crystal & symmetry & system & measured & functional & remark & result \\
\hline
RbAsCl$_{3}$F & P1 & biaxial ε$_{∥}$ = -1.5%, (001) plane & - & PBEsol & - & static dielectric constant 8.6 \\
RaCaSe2 & R-3m & - & - & PBEsol & without LO-TO splitting & highest zone-center phonon 199 cm⁻¹ \\
SrInAlSe$_{4}$ & P4/nbm & - & - & PET-MAD-S 1.6 (machine-learned potential) & - & elastic constant C44 15.43 GPa; highest zone-centre vibration of the computed cell 387.2 cm⁻¹; Poisson's ratio (Hill average) 0.264; longitudinal speed of sound in a polycrystal 3.525 km/s; transverse speed of sound in a polycrystal 1.997 km/s; elastic Debye temperature 215.4 K \\
SrZnO2 & R-3m & - & - & r2SCAN+D4 & - & hole mass (harmonic mean over directions) 1.388 m_e \\
W$_{2}$Ti$_{2}$S$_{7}$Se & P3m1 & (0001) in-plane biaxial strain of +3%, no out-of-plane cell relaxation & - & rVV10 & - & lowest optical phonon at the zone centre (negative if imaginary) 11.46 cm⁻¹ \\
Pt$_{6}$Zn$_{2}$N & P4/mmm & lattice parameters set to Ni$_{6}$Zn$_{2}$N values & - & SG4 & - & computed band gap 0.00 eV \\
Ag$_{2}$HfI$_{6}$ & R$\bar{3}$ & - & - & r2SCAN+D3(BJ) & - & computed smallest direct gap 1.805 eV \\
MoRh3Al2 & P4/mmm & - & - & PBEsol & - & lowest optical phonon at the zone centre (negative if imaginary) 116.5 cm⁻¹ \\
Li$_{2}$LaGaO$_{4}$ & I$\bar{4}$2m & - & - & PBEsol & - & elastic Debye temperature 457.7 K \\
yttrium indium oxide & Cm & - & YInO3 (P63cm): band gap 3.8 eV (powder, diffuse reflectance edge) & LDA & - & computed band gap 2.18 eV \\
ZrTaMo$_{2}$ & Fm$\bar{3}$m & lattice parameters set to ZrTaNb$_{2}$ values & - & r²SCAN & - & electron-phonon coupling constant λ 1.015; electrons' mean free path at 300 K 3.151 nm \\
VGeSb & I4mm & lattice parameters set to VGeAs values & - & HSEsol & - & computed band gap 0.00 eV \\
Cs$_{4}$Sn$_{4}$BrCl$_{11}$ & Pm & - & - & HSE06 & - & volume 33.9 Å³ per atom \\
HfSSe & P$\bar{3}$m1 & - & - & optB88-vdW & without LO-TO splitting & highest zone-center phonon 312 cm⁻¹ \\
AgCs$_{2}$GaF$_{6}$ & P$\bar{3}$m1 & - & - & HSE06+BSE & - & binding energy of the lowest direct exciton 2.610 eV \\
Ba2BiSbO2Te3 & Cm & - & - & MACE-MPA-0 (machine-learned potential) & - & formation energy -1.46 eV per atom \\
Cs$_{3}$InP$_{2}$ & Ibam & - & - & optB86b-vdW & doubtful: it includes the strain energy of another functional's geometry & formation energy -0.44 eV per atom \\
digallium pentatelluride & I4/m & +2.4% strain applied along the [001] axis & - & PBEsol & doubtful & mean electronic relative permittivity 17.01; long-wavelength refractive index (mean over directions) 4.125 \\
InGa$_{5}$P$_{6}$ & P31m & - & - & PBEsol & - & lowest optical phonon at the zone centre (negative if imaginary) 68.34 cm⁻¹ \\
Sr2H3Br & P-3m1 & - & - & PET-OMat-S (machine-learned potential) & - & volume 18.4 Å³ per atom \\
CrB-type yttrium monosilicide & - & -0.8% strain applied along the [100] axis & - & r²SCAN & - & density of states within about 0.2 eV of the Fermi level 0.486 states/eV per atom; mean Fermi velocity 4.705 10⁵ m/s; energy relative to the unstrained cell 0.675 meV/atom; uniaxial stress, positive in tension -1.192 GPa \\
SrMoF$_{6}$ & P312 & - & - & HISS & - & computed band gap 3.49 eV \\
CdGaAsSe & R3m & - & - & r²SCAN & - & density 5.464 g/cm³; mean distance to the nearest neighbour 2.503 Å; lattice constant a 4.118 Å; lattice constant c 20.86 Å; mean distance from the Ga site to its 4 nearest neighbours 2.481 Å \\
Hf$_{4}$Ir$_{4}$BiSb$_{3}$ & P$\bar{4}$3m & - & - & MACE-MPA-0 (machine-learned potential) & - & formation energy -0.83 eV per atom \\
PbCd3Se3S & Cm & - & - & r²SCAN & doubtful & hole mass (harmonic mean over directions) 1.054 m_e \\
LaRuIn$_{5}$ & P4/mmm & - & - & WC & - & formation energy -0.36 eV per atom \\
CaCoGeSi$_{2}$ & I4mm & - & - & PET-OMat-S (machine-learned potential) & - & lowest optical phonon at the zone centre (negative if imaginary) 114.5 cm⁻¹ \\
Ru$_{2}$Pt & P$\bar{6}$m2 & - & - & HSE06 & - & formation energy 0.07 eV per atom \\
V$_{2}$Co & I4/mcm & - & - & optB88-vdW & without LO-TO splitting & highest zone-center phonon 368 cm⁻¹ \\
NbAg$_{4}$ & I4/m & (001) in-plane biaxial strain of -3%, no out-of-plane cell relaxation & - & WC & - & density of states within about 0.2 eV of the Fermi level 0.880 states/eV per atom \\
BaSrMn$_{2}$Sn$_{2}$Sb$_{2}$ & Amm2 & - & - & PBEsol & - & magnetic moment 0.70 μB per atom \\
Y$_{3}$InO & Pm$\bar{3}$m & lattice parameters set to Y$_{3}$AlO values & - & r²SCAN & - & phonon-limited resistivity at 300 K 27.3 μΩ cm \\